LDA gives Ti2PtNiSi4 (space group Pm, monoclinic) (biaxial ε∥ = -0.5%, (001) plane) an a-axis length of 5.277 Å, a lattice parameter b of 3.601 Å, a unit cell dimension c of 5.934 Å, a crystal density of 6.802 g/cc, an average nearest-neighbour interatomic distance of 2.373 Å and a min. Ni–1NN distance of 2.255 Å.
SevenNet-0 (machine-learned potential) predicts that Al2B3N5 (space group R3m, rhombohedral) has a volume of 7.8 Å³ per atom.
r²SCAN gives PtNiGe2 (space group P2_1/c, monoclinic) a density of states within about 0.4 eV of the Fermi energy of 0.282 states/eV per atom.
PBEsol gives valentinite (diantimony trioxide) (biaxial ε∥ = +0.5%, (010) plane) a volume of 16.6 Å³ per atom. When unstrained Sb2O3 (Pccn) is measured, the volume is 16.50 Å³/atom (diffraction).
PBE predicts that In8As5Sb3 (space group Pmm2, orthorhombic) (Pmm2 ordered phase, 38% dissimilar pairs) has a volume of 32.1 Å³ per atom.
PBE predicts that HfZr3O8 (space group P-4m2, tetragonal) (biaxial ε∥ = +1.5%, (100) plane) has a unit cell dimension c of 10.69 Å, a crystal density of 6.875 g/cc, an average nearest-neighbour interatomic distance of 2.069 Å, a min. O–1NN distance of 2.054 Å, a longest O bond length in the first coordination shell of 2.089 Å and an ε⊥ (normal to the (100) plane) of -1.156 %.
PBE gives NiPt3Si4 (space group Pm) (+1% biaxial strain in the (100) plane) a volume of 14.8 Å³ per atom.
PET-OMat-S (machine-learned potential) predicts that Sr2ZrHfO6 (space group P4/mmm, tetragonal) has a volume of 14.4 Å³ per atom.
LDA gives a two-dimensional (2D) nanosheet of VReSe4 (in the VReS4 lattice) a valence band maximum below the vacuum level of 5.20 eV.
CHGNet 0.3.0 (machine-learned potential) predicts that barium disilicide (space group I4_1/amd, tetragonal) has a volume of 25.8 Å³ per atom. Experiment gives BaSi2 (P-3m1) a volume of 25.20 Å³/atom (diffraction).
GW (G0W0 from PBE) predicts that tetragonal platinum monosulfide (biaxial ε∥ = +1.5%, (100) plane) has a calculated minimum vertical band gap of 1.153 eV. Experiment gives unstrained PtS (P42/mmc) an optical gap of 0.8 eV (300 K, direct).
PBEsol+D3(BJ)-ATM gives NaMgP (space group P4/nmm, tetragonal) a volume of 20.2 Å³ per atom.